Crystal & Space group & System & expt. & Theory & Remark & Result \\
\hline
wurtzite ZnS & P63mc & +3% biaxial strain in the (0001) plane & unstrained ZnS (P63mc): shear modulus = 33.3 GPa (single crystal), Young's modulus = 87.3 GPa (single crystal), C11 = 131.2 GPa, C12 = 60 GPa (single crystal, ultrasonic); unstrained ZnS (wurtzite (2H), P63mc): C13 = 45 GPa (single crystal, 298 K) & PBEsol & - & shear modulus (VRH average) 33.10 GPa; modulus of elasticity (Hill average) 85.01 GPa; elastic tensor component C11 110.0 GPa; elastic tensor component C12 45.19 GPa; elastic tensor component C13 37.69 GPa \\
AlN (aluminium nitride) & - & +0.5% biaxial strain parallel to (0001) & unstrained AlN (wurtzite, P63mc): bulk modulus = 210 GPa (300 K) & PBEsol & - & B_0 196 GPa \\
RhAl (rhodium aluminide) & P6₃/mmc & - & - & PBEsol & - & basal-plane resistivity scaling figure of merit (ρ_0λ) 8.848 10⁻¹⁶ Ω m²; ρ_0 × λ (∥ c) 5.656 10⁻¹⁶ Ω m²; isotropic Poisson ratio (VRH) 0.324; aggregate compressional wave velocity V_P 6.091 km/s; isotropic aggregate V_S 3.110 km/s; Debye temperature derived from elastic moduli 432.9 K \\
B1 niobium(IV) carbide & - & at a pressure of 6 GPa & NbC (Fm-3m) at ambient pressure: volume = 11.16 Å³/atom (diffraction) & PET-MAD-S 1.6 (machine-learned potential) & - & V/N 11.1 A^3/atom \\
Mg₃CdSe₄ & P-43m & - & - & mBJ & - & electron band mass 0.25 m_0 \\
Al₃BN₄ & P-43m & - & - & PBEsol & - & maximum phonon frequency at Γ (simulation cell) 759.2 cm⁻¹; excess enthalpy over a mechanical mixture of F-43m BN and F-43m AlN 216.0 meV/atom \\
ZnCu & P6₃/mmc & - & - & PBE+SOC & doubtful & ⟨v_F⟩ 9.810 10⁵ m/s \\
ScGaPAs & R3m & lattice fixed to that of InGaPAs & - & LDA & - & elastic tensor component C33 117.7 GPa; elastic tensor component C44 0.94 GPa; isotropic Poisson ratio (VRH) 0.445 \\
Al₃PN₂ & P3m1 & - & - & TPSS & - & V/N 13.3 A^3/atom \\
SiC & P3m1 & +1.5% biaxial strain in the (0001) plane & unstrained SiC (6H, P63mc): band gap = 3.0 eV (298 K) & PBE0@PBE & - & theoretical E_gap 2.23 eV \\
zinc-blende boron monophosphide & - & - & a = 4.538 Å, density = 2.9 g/cm³ (cubic, 298 K) & PBEsol & - & lattice constant a 4.520 Å; crystallographic density D_x 3.004 g/cm3; mean nearest-neighbor separation 1.957 Å; shortest B–X distance (X in the first shell) 1.957 Å; first-shell B bond distance (max.) 1.957 Å \\
rock-salt YSe & Fm-3m & - & - & PBEsol & without LO-TO splitting & highest phonon wavenumber at q = 0 (without LO–TO splitting) 213 cm⁻¹ \\
antifluorite rubidium sulphide & Fm-3m & ε_biax = +1.6% in the (001) plane, all other strains zero & - & PBE+D3(BJ) & doubtful & hole effective mass (harmonic mean over directions) 3.194 m_0 \\
chalcopyrite cadmium germanium diarsenide & I-42d & - & highest zone-centre phonon = 274 cm⁻¹ (at room temperature, by Raman scattering, on a slice of an ingot) & PET-OMAD-S (machine-learned potential) & without LO-TO splitting & highest phonon wavenumber at q = 0 (without LO–TO splitting) 256 cm⁻¹ \\
AlB₂As₃ & I-4m2 & - & - & GW (G0W0 from PBE) & - & theoretical lowest direct bandgap 1.362 eV \\
RuIr & P-3m1 & - & - & PBEsol & - & resistivity ρ at 300 K 8.1 μΩ-cm \\